Task: estimate the LDA result for BaCuAs (space group P2$_{1}$3, No. 198).
Answer: calculated width of the largest electronic gap close to E$_{F}$ 0.730 eV and calculated highest occupied to lowest unoccupied eigenvalue gap 0.730 eV

Task: estimate the TPSSh result for the Hg$_\text{Cd}$ defect (site 3 of 3) in Cd$_{3}$Zn$_{2}$S$_{3}$Te$_{2}$ (space group Cm, No. 8) (1 in 9).
Answer: calculated width of the largest electronic gap close to E$_{F}$ 0.601 eV and calculated highest occupied to lowest unoccupied eigenvalue gap 0.601 eV

Q: What does HSE12 give for a 2D form of CaHI?
A: The calculated width of the largest electronic gap close to E$_{F}$ is 5.197 eV and the calculated highest occupied to lowest unoccupied eigenvalue gap is 5.197 eV.

Q: What does r2SCAN give for MgTl$_{2}$SnTe$_{4}$ (space group I-42m, No. 121)?
A: The calculated width of the largest electronic gap close to E$_{F}$ is 0.944 eV and the calculated highest occupied to lowest unoccupied eigenvalue gap is 0.944 eV.

Task: estimate the HSE06 result for Ba$_{2}$SnBi$_{2}$ (space group Cc, No. 9).
Answer: calculated width of the largest electronic gap close to E$_{F}$ 0.302 eV and calculated highest occupied to lowest unoccupied eigenvalue gap 0.302 eV

Task: estimate the HSE06 result for the Zr$_\text{Hf}$ defect in Ca$_{2}$HfO$_{4}$ (space group Pbam, No. 55) (1 in 4).
Answer: calculated width of the largest electronic gap close to E$_{F}$ 5.456 eV and calculated highest occupied to lowest unoccupied eigenvalue gap 5.456 eV

Task: estimate the HSE06 result for the Sn$_\text{Al}$ defect (site 2 of 2) in In$_{4}$Al$_{2}$P$_{3}$As$_{3}$ (space group R3, No. 146) (1 in 4).
Answer: calculated width of the largest electronic gap close to E$_{F}$ 0.701 eV and calculated highest occupied to lowest unoccupied eigenvalue gap 0.000 eV

Q: What does DD-r2SCANH give for Zn substituting for Mg in KMgAgSe2 (space group C2/m) (1 in 6)?
A: The calculated width of the largest electronic gap close to E$_{F}$ is 3.320 eV and the calculated highest occupied to lowest unoccupied eigenvalue gap is 3.320 eV.

Task: estimate the PBE0 result for the V$_\text{Se}^{0}$ defect (site 3 of 3) in Ga$_{2}$TeSe (space group P3m1, No. 156) (36-atom cell).
Answer: calculated width of the largest electronic gap close to E$_{F}$ 1.250 eV and calculated highest occupied to lowest unoccupied eigenvalue gap 1.250 eV
In experiments on GaTe0.5Se0.5 (alloy, monoclinic, C2/m), the band gap is 1.8 eV (nanostructure, photoluminescence).

Task: estimate the HSE06 result for the In$_\text{Ta}$ defect in B-Ta$_{2}$O$_{5}$ (1 in 8).
Answer: calculated width of the largest electronic gap close to E$_{F}$ 2.005 eV, calculated highest occupied to lowest unoccupied eigenvalue gap 1.942 eV, net spin magnetisation per cell 2 μ_B and largest on-site spin moment 0.814 μ_B
When Ta2O5 (phase not stated) is measured, the band gap is 4.0 eV (n-type).

Q: What does TASK give for the Ga$_\text{i}^{0}$ defect in GaBP$_{2}$ (space group Pm, No. 6) (24-atom cell)?
A: The calculated width of the largest electronic gap close to E$_{F}$ is 0.778 eV and the calculated highest occupied to lowest unoccupied eigenvalue gap is 0.000 eV.

Task: estimate the BLYP result for the V$_\text{O}^{0}$ defect (site 4 of 5) in Cs$_{2}$Al$_{2}$P$_{2}$O$_{9}$ (space group P-1, No. 2) (45-atom cell).
Answer: calculated width of the largest electronic gap close to E$_{F}$ 4.151 eV and calculated highest occupied to lowest unoccupied eigenvalue gap 4.151 eV

Q: What does PBEsol give for the Mn$_\text{Sr}^{0}$ defect in SrB$_{2}$MnO$_{6}$ (space group R-3, No. 148) (40-atom cell)?
A: The calculated width of the largest electronic gap close to E$_{F}$ is 1.480 eV and the calculated highest occupied to lowest unoccupied eigenvalue gap is 1.480 eV.

Task: estimate the r2SCAN0 result for Sn substituting for Pb in Sr4PbO5 (space group I4) (1 in 4).
Answer: calculated width of the largest electronic gap close to E$_{F}$ 4.341 eV and calculated highest occupied to lowest unoccupied eigenvalue gap 4.341 eV

Q: What does GW (G0W0@r2SCAN) give for AgAlGeSe$_{4}$ (space group I-4, No. 82)?
A: The calculated width of the largest electronic gap close to E$_{F}$ is 2.492 eV and the calculated highest occupied to lowest unoccupied eigenvalue gap is 2.492 eV.
Experimentally, AgAlGeSe4 (phase not stated) has a band gap of 2.02 eV.

Task: estimate the r2SCAN+D3(BJ)-ATM result for the As$_\text{In}$ defect in 3R-AgInO$_{2}$ (1 in 7).
Answer: calculated width of the largest electronic gap close to E$_{F}$ 1.234 eV and calculated highest occupied to lowest unoccupied eigenvalue gap 1.234 eV
Experiment gives undoped AgInO2 (3-layer polytype, R-3m) a band gap of 2.1 eV (powder, diffuse reflectance).